DFT results

| crystal | symmetry | case | theory | remark | result | lab value |
|---|---|---|---|---|---|---|
| bare (110) face of NiAl | - | S atom (bonded to 2 Ni and 2 Al of the surface) of reacted COS (split into CO (on Ni) and S (on Al and Ni)), coverage 1.08 per nm² | PBEsol ΔSCF on r2SCAN+rVV10 geometries | its lab check passed, but had no case like this; other products may be lower | S 2p3/2 BE (vs. EF, one-point calibration to experiment) 161.63 eV | - |
| wurtzite-type GaN with lutetium substituted on 33.3% of the cation sites | - | (0001) film at +3% biaxial strain, one quasi-random Ga32Lu16N48 cell | r2SCAN+rVV10 | not checked against measurements | piezoelectrically stiffened longitudinal sound velocity along the c axis 5.63 km s⁻¹ | - |
| Mg2Ni3P | R-3m | - | GGA-PBEsol | not checked against measurements | spin-summed Fermi surface area 29.8 Å⁻²; mean Fermi velocity vF 5.17 ×10⁵ m/s; density of states at the Fermi level 0.539 states/(eV atom) | - |
| gas-phase negative ion formation via e⁻ + CCl2I → CCl2 + I⁻ | - | - | r2SCAN-D4//ωB97X-D3(BJ) | not checked against measurements | minimum energy thermochemically required for the reaction at 0 K -1.18 eV | - |
| NbPd2 | Immm | (010) top surface, current in that plane and perpendicular to [100], single crystal with fully diffuse surfaces | r2SCAN + a Boltzmann size-effect model | not checked against measurements; its bulk resistivity comes from a calculation that missed its lab check | resistivity of a 5 nm wide square wire at 295 K 51.7 micro-ohm cm; resistivity of a 10 nm wide square wire at 295 K 36.1 micro-ohm cm; resistivity of a 20 nm wide square wire at 295 K 28.1 micro-ohm cm | - |
| the gas-phase ion-pair formation e⁻ + W(OH)4 → W(OH)3⁺ + OH⁻ + e⁻ | - | - | ωB97M-V//ωB97X-D3(BJ) | not checked against measurements | minimum energy thermochemically required for the reaction at 0 K 8.96 eV | - |
| Ti5Si3 | P63/mcm | - | rev-vdW-DF2 | - | volume 15.3 Å^3/atom | volume = 15.57 Å³/atom (diffraction) |
| 2H-WSe2 (P63/mmc) with Nb on 3.12% of the W sites (5.0×10²⁰ cm⁻³) | - | bulk layered crystal, periodic array of neutral dopants, at the undoped r2SCAN+rVV10 lattice, no spin-orbit coupling | TASK on r2SCAN+rVV10 geometries | not checked against measurements | doping-induced valence band edge shift (aligned at the host cores) 0.062 eV; retained spectral weight at the valence band maximum (VBM) 97 %; Nb contribution to the valence band maximum 3.6 %; CBM shift upon doping, with host-core alignment 0.023 eV; band-unfolding weight of the CBM state 98 %; Nb-projected weight of the conduction-band edge 0.8 % | - |